Simulation summary

In experiments on GeO2 (P42/mnm), the band gap is 4.68 eV (rutile, 10 K, optical absorption).
Task: estimate the HSE06 result for rutile GeO2.
Answer: calculated lowest direct band-gap energy E_dir 3.915 eV

Q: What does PBEsol give for ordered Sc0.75In0.25N (space group C2/m) (biaxial ε∥ = -0.5%, (001) plane)?
A: The calculated lowest direct band-gap energy E_dir is 0.905 eV.